| compound | symmetry | case | method | remark | result | experiment |
|---|---|---|---|---|---|---|
| Co5Al4Si | P4/mmm | - | PBEsol+SOC | - | DOS near EF (about ±0.2 eV) 0.572 states/eV per atom; maximum spin magnetic moment on a single atom 0.440 μ_B; magnitude of the largest atomic orbital magnetic moment 0.014 μ_B | - |
| Nb2SbAu9 | P-3m1 | - | r²SCAN | - | V/N 18.5 Å³ per atom | - |
| Cd2HgZn3S6 | P3m1 | (10-10)-plane biaxial strain: +1% | r²SCAN | - | strain-induced change in total energy 1.491 meV atom⁻¹; mean in-plane normal stress in the tension-positive convention 1.059 GPa | - |
| Nb6PtSn | Pm-3 | - | PET-MAD-S 1.6 (machine-learned potential) | without LO-TO splitting | highest Γ-point phonon frequency 239 cm-1 | - |
| iron(III) tantalate (FeTaO4) | I-4m2 | (001)-plane biaxial strain: -2.4% | PBEsol+DMFT | - | largest local d moment surviving at long times in the paramagnet 4.702 μ_B; maximum equal-time d-shell moment 4.730 μ_B | - |
| Pb2ZnSe2Te | P-3m1 | - | r²SCAN | - | ΔHf -0.49 eV atom⁻¹ | - |
| lanthanum tantalate (LaTaO4) | Cmc21 | - | PBEsol | without LO-TO splitting | highest Γ-point phonon frequency 820 cm-1 | LaTaO4 (P21/c): highest zone-centre phonon = 832 cm⁻¹ (polycrystal, 97.5% dense, infrared reflectivity fit) |
| Ag3SeF | R3 | - | AK13 | - | directional harmonic mean hole mass ⟨1/mh*⟩⁻¹ 1.026 m0 | - |
| InAu2AsS4 | P1 | - | PBEsol | - | εs 13.7 | - |
| GeSiO4 | Cmmm | +1.5% shear strain between [001] and [100] | r²SCAN | - | strain-induced change in total energy 1.406 meV atom⁻¹; tangential stress 3.480 GPa | - |
| MgAuP | P4/nmm | - | HSE06 | - | DOS near EF (about ±0.2 eV) 0.028 states/eV per atom | - |
| InGa3Te3Se | P3m1 | +1.5% biaxial strain in the (0001) plane | LDA | doubtful: the gap is so narrow that the bands may be crossed or inverted | theoretical minimum vertical band gap 0.097 eV | - |
| 1T-titanium diselenide | - | +2.4% uniaxial strain parallel to [11-20] | vdW-DF3-opt2 | - | V/N 21.7 Å³ per atom | unstrained TiSe2 (P-3m1): volume = 21.60 Å³/atom (diffraction) |
| scandium dioxide (ScO2) | P-1 | +3% uniaxial strain parallel to [001] | MN12-L | - | DOS near EF (about ±0.2 eV) 0.286 states/eV per atom | - |
| In2AlGaSe6 | P1 | - | r²SCAN+D3(BJ)-ATM | - | V/N 27.1 Å³ per atom | - |
| La4Se3SPo2 | Cm | - | r²SCAN | - | aggregate compressional wave velocity VP 3.501 km s⁻¹; S-wave velocity of the polycrystalline material 1.778 km s⁻¹; elastic-constant Debye temperature TD 184.5 K | - |
| Ir2PtNiAl2 | P4mm | in the Co2PtNiAl2 lattice | PBEsol | - | DOS near EF (about ±0.2 eV) 0.646 states/eV per atom | - |
| Ca2Mg4SSe5 | P-1 | - | HLE17 | - | directional harmonic mean hole mass ⟨1/mh*⟩⁻¹ 0.523 m0 | - |
| Hf3TeSe5 | P31m | - | HSE06+D3(BJ) | - | V/N 24.7 Å³ per atom | - |
| Mg3RhCu2 | P4/mmm | - | HSE06 | doubtful: it includes the strain energy of another functional's geometry | ΔHf -0.31 eV atom⁻¹ | - |
| nickel monoxide (NiO) | R-3m | - | PBEsol | - | lattice parameter along the a axis 2.923 Å; lattice constant c 7.087 Å; density ρ 7.095 g/cm³; mean nearest-neighbour distance 2.060 Å; distance from nickel to the closest atom in its first coordination shell 2.060 Å; largest Ni–ligand distance in the first coordination shell 2.060 Å | a = 4.18 Å (NaCl type, rhombohedrally distorted), density = 6.79 g/cm³ (trigonal, 296 K, X-ray density) |
| Pd6TeSe3 | R3 | - | r²SCAN | - | ΔHf -0.34 eV atom⁻¹ | - |
| GaTeH | P-1 | - | r²SCAN+rVV10 | - | ΔHf -0.25 eV atom⁻¹ | - |
| SrAlB2O6 | R-3 | in the SrInB2O6 lattice | r²SCAN | without LO-TO splitting | highest Γ-point phonon frequency 1218 cm-1 | - |
| CrFe4 | I4/mmm | - | SCAN | doubtful | theoretical Eg 0.00 eV | - |
| LaYPd2 | P4/mmm | in the LaYAg2 lattice | r²SCAN | - | mean nearest-neighbour distance 3.166 Å; average of the 13 shortest interatomic distances from the Pd site 3.381 Å | - |
| Ni2CuAl | I4/mmm | (001)-plane biaxial strain: +0.5% | rev-vdW-DF2 | - | V/N 11.5 Å³ per atom | - |
| Rb2PdOSe | Imm2 | +5.4% shear, axes [010] and [001] | PBEsol | - | theoretical Eg 0.90 eV | - |
| CsNa2Au3Br6 | C2/m | - | r²SCAN | without LO-TO splitting | highest Γ-point phonon frequency 248 cm-1 | - |
| K3F2Cl | P-3m1 | - | HSE06 | - | V/N 23.1 Å³ per atom | - |
| Cs2SeN2 | R-3m | - | r²SCAN | - | V/N 31.3 Å³ per atom | - |
| Mg4SeTe3 | R3m | (0001)-plane biaxial strain: -2.4% | GW (G₀W₀@r²SCAN) | - | theoretical minimum vertical band gap 3.431 eV | - |